* copper(I) oxide [No. 224], -1.2% biaxial strain in the (110) plane: MACE-MPA-0 (machine-learned potential) volume 13.1 Å3/atom [experiment: unstrained Cu2O (Pn-3m): volume 12.96 Å³/atom (diffraction)]
* HfZrN2 [No. 187]: GGA-PBEsol volume 11.6 Å3/atom
* Ga3Al2As2Sb3 [Imm2]: PET-MAD-S 1.6 (machine-learned potential) volume 26.5 Å3/atom
* Ag5HgSbO6 [No. 163]: r²SCAN volume 14.5 Å3/atom
* Mg2LiPd3In2 [No. 115]: MACE-MPA-0 (machine-learned potential) volume 17.2 Å3/atom
* zirconium orthosilicate [No. 13], at 1.5 GPa: PET-MAD-S 1.6 (machine-learned potential) volume 11.1 Å3/atom [experiment: ZrSiO4 (I41/amd) at ambient pressure: volume 10.97 Å³/atom (diffraction)]
* MnNi6Pt [P4/mmm]: MACE-MPA-0 (machine-learned potential) volume 11.8 Å3/atom
* PbCdH4 [No. 123]: GGA-PBE volume 12.6 Å3/atom
* Au2Ni2Pd2InGe [No. 156], at 3 GPa: SevenNet-l3i5 (machine-learned potential) volume 15.8 Å3/atom
* β-gallium(III) oxide, +2% uniaxial strain along [010]: GGA-PBEsol volume 10.7 Å3/atom [experiment: unstrained Ga2O3 (C2/m): volume 10.44 Å³/atom (273 K, diffraction)]
* MnNiB3O7 [No. 67]: PBE+U volume 8.7 Å3/atom
* Ta2CSi [No. 166]: GGA-PBEsol volume 13.8 Å3/atom